Calculated properties

HfTaSi₃C₅ (Cm)
functional: DFT (r2SCAN)
enthalpy of formation: -0.13 eV/atom

BaNiSn3 (I4mm)
functional: DFT (r2SCAN)
enthalpy of formation: -0.50 eV/atom

Mg2Pt2Ga3 (C2/m)
functional: vdW-DF-C09
remark: doubtful: it includes the strain energy of another functional's geometry
enthalpy of formation: -0.63 eV/atom

Ga₄P₃F₃ (Cm)
functional: DFT (r2SCAN)
enthalpy of formation: -1.37 eV/atom

Sc₄AsSe₃ (Cmmm)
functional: WC
remark: doubtful: it includes the strain energy of another functional's geometry
enthalpy of formation: -1.70 eV/atom

Cd₃Hg₃Se₅Te (P3m1)
functional: MACE-MPA-0 (machine-learned potential)
enthalpy of formation: -0.41 eV/atom

SnPtO4 (P2/m)
functional: SevenNet-l3i5 (machine-learned potential)
remark: doubtful
enthalpy of formation: -1.02 eV/atom

LaGaB₂O₆ (R-3)
functional: hybrid DFT (HSE06)
remark: doubtful: it includes the strain energy of another functional's geometry
enthalpy of formation: -2.76 eV/atom

Sr₂RuAlS₆ (Fm-3m)
functional: DFT (r2SCAN)
enthalpy of formation: -1.08 eV/atom

Ag₈Pb (I4/mmm)
functional: DFT-PBEsol
enthalpy of formation: 0.04 eV/atom

Cs2ThI6 (Fm-3m)
functional: hybrid DFT (HSE06)
enthalpy of formation: -1.68 eV/atom

TiSiC₂ (R3m), R3m atomic arrangement with 38% mixed pairs
functional: rSCAN
remark: doubtful: it includes the strain energy of another functional's geometry
enthalpy of formation: -0.24 eV/atom

CaTlSn₄ (Immm)
functional: DFT (r2SCAN)
enthalpy of formation: -0.18 eV/atom

Ge₂Bi₂Te₅ (P1), P1 atomic arrangement with 44% mixed pairs
functional: LAK
remark: doubtful: it includes the strain energy of another functional's geometry
enthalpy of formation: 0.00 eV/atom
observed: Ge2Bi2Te5 (P-3m1): formation enthalpy = -210 kJ/mol (powder, 298 K, EMF of concentration cells)

Cd₅BeS₃Se₃ (P3m1)
functional: r2SCAN+D3(BJ)
enthalpy of formation: -0.72 eV/atom

ZrIrSi (P-62m)
functional: hybrid DFT (HSE06)
remark: doubtful: it includes the strain energy of another functional's geometry
enthalpy of formation: -1.26 eV/atom

Sr₂LiAuP₂ (Pmm2)
functional: DFT-PBEsol
enthalpy of formation: -0.93 eV/atom

VSn₄S₄Se₆ (P3m1)
functional: DFT (LDA)
remark: doubtful: it includes the strain energy of another functional's geometry
enthalpy of formation: -0.42 eV/atom

ScMnSn (Pnma)
functional: PET-OMat-S (machine-learned potential)
enthalpy of formation: -0.31 eV/atom

ordered Hf₀.₅Zr₀.₅O₂ (Cmmm)
functional: MS2
enthalpy of formation: -3.63 eV/atom

LiAs3O8 (C2/m)
functional: mBEEF
remark: doubtful: it relaxed to a cell whose proportions differ from the given one's by over 8%
enthalpy of formation: -1.47 eV/atom

InGa₃Al₃Sb₇ (R3m)
functional: DFT-PBEsol
enthalpy of formation: -0.10 eV/atom

Cd2Hg8Se3STe6 (Pm)
functional: DFT (r2SCAN)
enthalpy of formation: -0.26 eV/atom

Sc2Rh4PbAl (P4/mmm)
functional: rev-vdW-DF2
enthalpy of formation: -0.81 eV/atom

Co₂NiCu₄ (P1)
functional: DFT (r2SCAN)
enthalpy of formation: 0.11 eV/atom

ordered Ta₀.₅Nb₀.₅Co₃ (Pmm2)
functional: hybrid DFT (HSE06)
enthalpy of formation: -0.08 eV/atom

Co₄Zn₃Sn (I4/mmm)
functional: DFT (LDA)
enthalpy of formation: -0.08 eV/atom

NbRh₂Al₆ (Fmmm)
functional: MACE-MPA-0 (machine-learned potential)
enthalpy of formation: -0.56 eV/atom

CsTlAg₂Br₄ (I222)
functional: DFT-PBEsol
enthalpy of formation: -0.87 eV/atom

TiTaNiAl₅ (P2)
functional: MS-PBEl
remark: doubtful: it includes the strain energy of another functional's geometry
enthalpy of formation: -0.30 eV/atom

AuRhGeS₄ (Imma)
functional: DFT-PBEsol
enthalpy of formation: -0.41 eV/atom

AuInSTe (R3m)
functional: hybrid DFT (HSE06)
enthalpy of formation: -0.25 eV/atom